| compound | space group | system | method | remark | result | experiment |
|---|---|---|---|---|---|---|
| fluorite-type PtAl2 | Fm-3m | -2.4% uniaxial strain along [111] | TPSS | - | volume per atom 17.2 A^3/atom | unstrained PtAl2 (Fm-3m): volume 17.20 Å³/atom (diffraction) |
| Cd2Zn2SeTe3 | Pmm2 | - | DFT (PBEsol) | - | calculated band-gap energy 0.66 eV | - |
| Ag3Cs3P2 | R-3m, no. 166 | - | PET-OMAD-S (machine-learned potential) | - | minimum optical phonon frequency ω_min at the Γ point (imaginary modes negative) 45.62 cm-1 | - |
| Tl2MgTe4 | R-3m, no. 166 | - | rVV10 | - | elastic stiffness constant C33 53.10 GPa; elastic stiffness constant C44 7.03 GPa; νH 0.347 | - |
| WPbBaO6 | P312, no. 149 | under 6 GPa | PET-OMat-S (machine-learned potential) | - | volume per atom 16.0 A^3/atom | - |
| Cu3PSe4 (copper selenophosphate) | P-43m, no. 215 | +1% equibiaxial strain in (001), other strain components zero | MGGAC | - | calculated band-gap energy 0.00 eV | unstrained Cu3PSe4 (Pmn21): band gap 1.35 eV (optical band gap) |
| AlZnCuAu | P4mm, no. 99 | - | DFT (PBEsol) | - | elastic stiffness constant C13 127.8 GPa; elastic stiffness constant C33 192.6 GPa; elastic stiffness constant C44 75.68 GPa; direction-averaged ωp 7.397 eV; ab-plane unscreened plasma frequency 7.699 eV; c-axis Drude plasma frequency 6.753 eV | - |
| NbP4 | C2/c, no. 15 | - | PET-MAD-S 1.6 (machine-learned potential) | - | shear modulus (VRH average) 75.70 GPa; E_VRH 188.2 GPa; νH 0.243; polycrystalline longitudinal elastic wave velocity vl 7.357 km s⁻¹; transverse elastic wave velocity in the polycrystal 4.285 km s⁻¹; Debye temperature from elastic wave velocities 545.5 K | - |
| rock-salt barium oxide | - | under 2 GPa | DFT (r2SCAN) | - | directionally averaged lattice thermal conductivity κL at 300 K 4.909 W m-1 K-1; isotropic average of the lattice thermal conductivity tensor at 300 K in the absence of isotopic disorder 4.920 W m-1 K-1 | BaO (Fm-3m) at ambient pressure: thermal conductivity 3 W/(m K) (ceramic, 298 K) |
| L10 PdMn | P4/mmm, no. 123 | ε_[110] = -1.5%, uniaxial | hybrid DFT (HSE06) | - | density of states within about 0.4 eV of the Fermi energy 0.326 states/eV per atom; largest normal-mode wavenumber at the simulation cell's Brillouin-zone center 208.2 cm-1; maximum spin magnetic moment on a single atom 4.515 μB; E(ε) − E(0) 1.652 meV/atom; uniaxial stress (tension positive) -2.390 GPa | unstrained PdMn (CuAuI type, P4/mmm): ordered moment 4.4 μB (for Mn, 298 K, neutron diffraction) |
| Cu2SrO2 | I4_1/amd, no. 141 | +1.5% (001) biaxial strain | DFT (r2SCAN) | - | minimum optical phonon frequency ω_min at the Γ point (imaginary modes negative) 63.11 cm-1; directionally averaged lattice thermal conductivity κL at 300 K 2.132 W m-1 K-1; basal-plane (⊥ c) lattice thermal conductivity at T = 300 K 1.952 W m-1 K-1; c-axis κ_lat at 300 K 2.493 W m-1 K-1; isotropic average of the lattice thermal conductivity tensor at 300 K in the absence of isotopic disorder 2.143 W m-1 K-1 | - |
| VHf2CN2 | Cm, no. 8 | - | DFT (r2SCAN) | - | density of states within about 0.2 eV of the Fermi energy 0.647 states/eV per atom; direction-averaged ωp 2.470 eV; direction-averaged ρλ 15.55 10⁻¹⁶ Ω m² | - |
| BiZr3 | P6_3/mmc, no. 194 | - | hybrid DFT (HSE06) | - | calculated band-gap energy 0.00 eV | BiZr3 (A15, Pm-3n): band gap 0 eV (a metal, no gap) |
| TlRbK2I4 | P2/m, no. 10 | - | DFT (PBEsol) | - | calculated Eg^dir 3.377 eV | - |
| ordered InP0.25As0.75 | P-4m2, no. 115 | - | DFT (PBEsol) | - | shear modulus (VRH average) 27.05 GPa; E_VRH 70.24 GPa; elastic stiffness constant C11 99.82 GPa; elastic stiffness constant C12 28.56 GPa; elastic stiffness constant C13 46.17 GPa; elastic stiffness constant C33 81.26 GPa | - |
| zinc-blende beryllium telluride | - | shear strain of +1.5% between the [110] and [001] directions | MACE-MPA-0+D3(BJ) (machine-learned potential) | - | E(ε) − E(0) 0.840 meV/atom; shear stress σs 0.802 GPa | - |
| AuPtRhTi | Pmmm, no. 47 | - | hybrid DFT (HSE06) | - | density of states within about 0.2 eV of the Fermi energy 0.145 states/eV per atom; shear modulus (VRH average) 115.0 GPa; E_VRH 296.4 GPa; νH 0.289; polycrystalline longitudinal elastic wave velocity vl 5.084 km s⁻¹; transverse elastic wave velocity in the polycrystal 2.769 km s⁻¹ | - |
| InZnRh2 | P4/mmm, no. 123 | - | hybrid DFT (HSE06) | - | density of states within about 0.2 eV of the Fermi energy 0.265 states/eV per atom; mean magnitude of the group velocity on the Fermi surface 7.584 10⁵ m/s; shear modulus (VRH average) 84.49 GPa; E_VRH 219.2 GPa; elastic stiffness constant C11 265.9 GPa; elastic stiffness constant C12 134.4 GPa | - |
| IrCuBa2Ge6 | Amm2, no. 38 | - | DFT (PBEsol) | without LO-TO splitting | top zone-centre optical mode 230 cm-1 | - |
| ordered Ba0.5Sr0.5LaAg4 | Immm, no. 71 | - | DFT (r2SCAN) | - | density 7.072 g/cm³; ⟨dNN⟩ 2.979 Å; cell parameter a 4.774 Å; unit-cell edge length b 8.368 Å; lattice parameter c 16.06 Å; average distance from the Ag site to its 3 nearest neighbors 2.773 Å | - |
| Al3PtLa2 | R-3m, no. 166 | under 2 GPa | DFT (r2SCAN) | - | volume per atom 20.7 A^3/atom | - |
| SnRhZrNa | F-43m, no. 216 | - | WC | - | volume per atom 17.9 A^3/atom | - |
| Bi3O4I | P4/mmm, no. 123 | - | BEEF-vdW | - | elastic stiffness constant C13 27.96 GPa; elastic stiffness constant C33 69.33 GPa; elastic stiffness constant C44 18.97 GPa; νH 0.282; polycrystalline longitudinal elastic wave velocity vl 3.417 km s⁻¹; transverse elastic wave velocity in the polycrystal 1.882 km s⁻¹ | - |
| GeSi3 | P3m1 | - | SevenNet-l3i5 (machine-learned potential) | without LO-TO splitting | top zone-centre optical mode 423 cm-1 | Si0.75Ge0.25 (diamond-type random alloy, Fd-3m): highest zone-centre phonon 502 cm⁻¹ (film, 300 K, Raman scattering) |
| MgSnN2 | I-42d | - | DFT (PBEsol) | - | ΔHf -0.42 eV/atom | - |
| Zn3Si5 | R-3m | on the lattice of Zn3Ga5 | DFT (PBEsol) | - | density of states within about 0.2 eV of the Fermi energy 0.434 states/eV per atom | - |
| ZrZnCu2Se4 | I-4, no. 82 | - | PET-OMAD-S (machine-learned potential) | without LO-TO splitting | top zone-centre optical mode 261 cm-1 | - |
| V3HfC2N2 | Pmmm, no. 47 | - | r2SCAN+SOC | - | volume per atom 9.8 A^3/atom | - |
| Cd2CaSb2 | P-3m1, no. 164 | under 8 GPa | M06-HF | - | calculated Eg^dir 5.808 eV | - |
| ordered CaSi1.5Ge0.5O5 | P-1, no. 2 | - | hybrid DFT (HSE06) | doubtful: it includes the strain energy of another functional's geometry | mixing energy relative to CaGe2O5 and CaSi2O5 in the C2/c structure -18.15 meV/atom | - |
| GeSi8C | R3m, no. 160 | +1.5% (10-10) biaxial strain | GFN1-xTB (tight binding) | - | density of states within about 0.2 eV of the Fermi energy 0.045 states/eV per atom; E(ε) − E(0) 4.155 meV/atom; mean in-plane stress σ∥ (positive = tensile) 2.510 GPa | - |
| LiBSiO4 | I-4, no. 82 | - | optPBE-vdW | - | calculated band-gap energy 6.57 eV | - |